ordered Cd0.75Zn0.25Te0.25Se0.75 (space group R3m) / GGA-PBEsol / bulk modulus: 53 GPa
In3GaTe2SeS (space group Cm) / MACE-MPA-0+D3(BJ) (machine-learned potential) / bulk modulus: 26 GPa
La2NiO6Sn (space group P2_1/c) / CHGNet 0.3.0 (machine-learned potential) / bulk modulus: 115 GPa
ordered Cd0.25Mg0.75S0.25Te0.75 (space group Pmm2) / GGA-PBE / bulk modulus: 38 GPa
LaNbO8TaY (space group C2) / MACE-MPA-0 (machine-learned potential) / bulk modulus: 130 GPa
ordered ZnSe0.25S0.75 (space group P-43m) / Stillinger-Weber (force field) / bulk modulus: 80 GPa
Ge2Si8Ta2W3 (space group Fmm2) / SevenNet-l3i5 (machine-learned potential) / bulk modulus: 207 GPa
Ge5Si6Sn (space group P31m) / GFN1-xTB (tight binding) / bulk modulus: 77 GPa
Al3AsGa3P2Sb3 (space group P31m) / PET-MAD-S 1.6+D3(BJ) (machine-learned potential) / bulk modulus: 65 GPa
Li4BaP2 (space group I41/amd) / PET-MAD-S 1.6 (machine-learned potential) / bulk modulus: 29 GPa
NbW2Mo2 (space group Fmmm) / MACE-MPA-0 (machine-learned potential) / bulk modulus: 311 GPa
ordered YScAl0.5In0.5N3 (space group Cm) / PET-OMat-S (machine-learned potential) / bulk modulus: 150 GPa
ordered Ge2Sn0.5Si0.5N4 (space group Pm) / PET-MAD-S 1.6+D3(BJ) (machine-learned potential) / bulk modulus: 155 GPa
ordered ScTa0.5Nb0.5N2 (space group P-6m2) / PET-MAD-S 1.6 (machine-learned potential) / bulk modulus: 249 GPa
As4Ba4CdSn (space group Cm) / GGA-PBEsol / bulk modulus: 34 GPa
Cl6CsRbSn (space group F-43m) / PET-MAD-S 1.6+D3(BJ) (machine-learned potential) / bulk modulus: 15 GPa
ordered Na0.5Li0.5Ta0.5Nb0.5O3 (space group R3) / SevenNet-0 (machine-learned potential) / bulk modulus: 92 GPa
Al2GeI2Pb (space group P3m1) / PBE+D3 / bulk modulus: 27 GPa
ordered Zn0.5Cd0.5O (space group P4/mmm) / GGA-PBE / bulk modulus: 141 GPa
ordered In0.25Ga0.75N (space group P-43m) / PET-MAD-S 1.6 (machine-learned potential) / bulk modulus: 175 GPa
AlCuIn (space group Fmmm) / PET-MAD-S 1.6 (machine-learned potential) / bulk modulus: 89 GPa
BiCl4Li (space group C2/m) / PBE+D3(BJ) / bulk modulus: 17 GPa
Hg2STe2Zn (space group Imm2) / Stillinger-Weber (force field) / bulk modulus: 55 GPa
HgTe3Zn2 (space group P3m1) / PET-OMat-S+D3(BJ) (machine-learned potential) / bulk modulus: 44 GPa
Cs5RbAu2Ge8 (space group Pm) / MACE-MPA-0 (machine-learned potential) / bulk modulus: 16 GPa
rocksalt HfN (space group Fm-3m) / GGA-PBE / bulk modulus: 265 GPa; vs experiment: bulk modulus 260 GPa
BrCs2Na2P (space group P4mm) / PET-OMat-S (machine-learned potential) / bulk modulus: 12 GPa
CoMoSi (space group F-43m) / GGA-PBEsol / bulk modulus: 222 GPa
ordered Zn0.25Cd0.75Te0.5Se0.5 (space group Fmm2) / GGA-PBE / bulk modulus: 42 GPa
ordered K0.5Na0.5H (space group P4/mmm) / GGA-PBEsol / bulk modulus: 18 GPa
B2Ru3Th (space group P6/mmm) / r²SCAN / bulk modulus: 242 GPa
Sn3Si11C2 (space group Cm) / MACE-MPA-0 (machine-learned potential) / bulk modulus: 66 GPa